First-principles data

Compound	Symmetry	System	Theory	Remark	Result	experiment
marcasite iron ditelluride (110) surface	-	film thickness 11.9 Å	DFT (PBEsol)	doubtful	work function 4.77 eV	-
Ti2ZrN3 (001) surface	Immm	film thickness 4.6 Å	MACE-MPA-0 (machine-learned potential)	-	surface energy 2.83 J/m²	-
MoNbS4	Pmn21	-	PET-MAD-S 1.6 (machine-learned potential)	-	shear modulus (Hill average) 67.66 GPa; Young's modulus (Hill average) 160.9 GPa; highest zone-centre vibration of the computed cell 466.9 cm⁻¹; Poisson's ratio (Hill average) 0.189; longitudinal speed of sound in a polycrystal 6.141 km/s; transverse speed of sound in a polycrystal 3.803 km/s	-
ordered Ga0.5Al0.5As (11-20) surface	P3m1	film thickness 8.1 Å	DFT (PBEsol)	doubtful: it includes the strain energy of another functional's geometry	surface energy 0.68 J/m²	-
ordered W0.5Mo0.5Al5	P312	-	DFT-LDA	-	density of states within about 0.4 eV of the Fermi level 0.187 states/eV per atom	-
nickel monosilicide (NiSi)	-	(001) film, ~8 Å thick	WC	-	work function 4.56 eV	-
indium monoselenide (InSe)	R3m	sheet, 2 layers thick	DFT-LDA	-	theoretical band gap 0.92 eV	InSe (R3m): band gap = 1.47 eV (nanostructure, 5 layers, 300 K, Photoluminescence)
MgCdSSe	Pmm2	neutral S-on-Se antisite, 32-atom cell	DFT (PBEsol)	-	mean outward shift of the defect site's first shell of neighbours -0.090 Å; largest shift of a host atom 0.099 Å	-
Bi2Sb2SeTe5	Cm	neutral point defect Va_Bi (site 2 of 2), 30-atom simulation cell	r²SCAN+rVV10	doubtful: the moment doesn't fit the electron count, so bands are partly filled on this k-mesh	theoretical widest gap near the Fermi level 0.350 eV; theoretical gap between filled and empty levels 0.000 eV	-
ordered Mg0.5Cd0.5S (11-20) surface	R-3m	film thickness 15.2 Å	r2SCAN meta-GGA	-	ionization potential 5.32 eV	-
Ag	Fm-3m	(110) surface, 11.7 Å film	DFT (PBE)	-	work function 4.23 eV	work function = 4.5 eV (single crystal, (110) face)
ZnCu2Zr3	Fd-3m	neutral point defect Cu_Zr, 24-atom simulation cell	DFT (PBE)	-	density of states within about 0.4 eV of the Fermi level 0.962 states/eV per atom	-
ordered Ge0.75Sn0.25 (11-20) surface	P3m1	H-terminated 8.3 Å slab	r2SCAN meta-GGA	-	ionization potential 4.76 eV	-
BaTeS2	P-421m	(100) surface, 10.8 Å film	r2SCAN meta-GGA	-	electron affinity 4.00 eV	-
Al2GaInP4 (11-20) surface	P3m1	film thickness 7.8 Å	SCAN	-	ionization potential 5.87 eV	-
ordered W0.4Mo0.6 (100) surface	C2/m	film thickness 12.9 Å	DFT (PBE)	-	density of states within about 0.2 eV of the Fermi level 0.756 states/eV per atom	-